DFT (PBE) run on O₆P₂Zn (C2/c) finished: cell length a = 9.972 Å, lattice parameter b = 9.123 Å, lattice parameter c = 5.023 Å, ρ = 3.438 g/cm³, average nearest-neighbor distance ⟨d_NN⟩ = 1.584 Å, angle between the a and c axes of the conventional cell = 109.3 ° [measured: a = 9.734, b = 8.889, c = 4.963 Å (diffraction structure determination, on the paper's own axes); O6P2Zn (amorphous): density 2.88 g/cm³ (melt-quenched glass)]